{"formula": "MnMgOS", "sg": "#8", "xc": "MACE-MPA-0 (machine-learned potential)", "mean atomic volume [Å³/atom]": 16.5}
{"formula": "AlGa3O6", "sg": "Cm", "xc": "MACE-MPA-0+D3(BJ) (machine-learned potential)", "mean atomic volume [Å³/atom]": 10.5}
{"formula": "AlB5N6", "sg": "P-6m2", "case": "at 1 GPa", "xc": "LDA", "mean atomic volume [Å³/atom]": 9.3}
{"formula": "Al₂Sc₂InN₅", "sg": "#12", "xc": "PET-OMat-S (machine-learned potential)", "mean atomic volume [Å³/atom]": 10.6}
{"formula": "Sn2Si3C4Ge", "sg": "R3m", "case": "at 1.5 GPa", "xc": "optB88-vdW", "mean atomic volume [Å³/atom]": 14.9}
{"formula": "PtNi₂", "sg": "#139", "xc": "rev-vdW-DF2", "mean atomic volume [Å³/atom]": 12.4}
{"formula": "FePtPdNi", "sg": "#47", "xc": "PBE", "mean atomic volume [Å³/atom]": 13.7}
{"formula": "CoZnSiO₄", "sg": "#74", "case": "-2% biaxial strain in the (100) plane", "xc": "rigid-ion Morse (force field)", "mean atomic volume [Å³/atom]": 9.6}
{"formula": "LuTaO4", "sg": "P2/c", "xc": "MACE-MPA-0 (machine-learned potential)", "mean atomic volume [Å³/atom]": 12.6, "measured": "volume = 11.92 Å³/atom (diffraction)"}
{"formula": "LiBaBiTeO₆", "sg": "#216", "xc": "SevenNet-l3i5 (machine-learned potential)", "mean atomic volume [Å³/atom]": 13.1}
{"formula": "Y3Ge6N11", "sg": "P4bm", "xc": "PET-OMAD-S+D3(BJ) (machine-learned potential)", "mean atomic volume [Å³/atom]": 12.7}
{"formula": "lead zirconate (PbZrO₃)", "sg": "#38", "xc": "CHGNet 0.3.0+D3(BJ) (machine-learned potential)", "mean atomic volume [Å³/atom]": 15.0, "measured": "volume = 14.36 Å³/atom (diffraction)"}
{"formula": "WSiC2", "sg": "P3m1", "case": "-1.2% biaxial strain in the (0001) plane", "xc": "PBEsol", "mean atomic volume [Å³/atom]": 11.3}
{"formula": "CaPbHfTiO₆", "sg": "#6", "case": "at 3 GPa", "xc": "PBEsol", "remark": "doubtful: the cells may differ in a second way, such as a distortion that only some of them made, so their differences needn't come from the stated change", "mean atomic volume [Å³/atom]": 12.6}
{"formula": "barium iron niobate (Ba₂FeNbO₆)", "sg": "#123", "case": "+1.5% biaxial strain in the (001) plane", "xc": "LDA+U", "remark": "not the ground state", "mean atomic volume [Å³/atom]": 13.3}
{"formula": "ordered Sn₀.₃₇₅Si₀.₆₂₅", "sg": "#35", "xc": "PBEsol", "mean atomic volume [Å³/atom]": 24.9}
{"formula": "HgBiO2", "sg": "P4mm", "xc": "PBE+D4+U", "mean atomic volume [Å³/atom]": 17.9}
{"formula": "Ba4AuCrO6", "sg": "Cmcm", "xc": "PBE+U", "mean atomic volume [Å³/atom]": 19.3}
{"formula": "BST50 (BaSrTi₂O₆)", "sg": "#160", "case": "+0.75% biaxial strain in the (0001) plane", "xc": "PBEsol", "mean atomic volume [Å³/atom]": 12.5}
{"formula": "MgSe₂", "sg": "#139", "xc": "PBE+D3(BJ)", "mean atomic volume [Å³/atom]": 20.9}
{"formula": "PtIn4", "sg": "Im-3m", "xc": "LDA", "mean atomic volume [Å³/atom]": 24.1}
{"formula": "MgSn₃", "sg": "#194", "xc": "PET-OMAD-S (machine-learned potential)", "mean atomic volume [Å³/atom]": 24.9}
{"formula": "Ca2MnCoO6", "sg": "P4/mmm", "xc": "PBEsol", "mean atomic volume [Å³/atom]": 10.2}
{"formula": "hcp Mg", "sg": "P63/mmc", "case": "at 6 GPa", "xc": "PW91", "mean atomic volume [Å³/atom]": 20.1, "measured": "Mg (P63/mmc) at ambient pressure: volume = 23.79 Å³/atom (diffraction)"}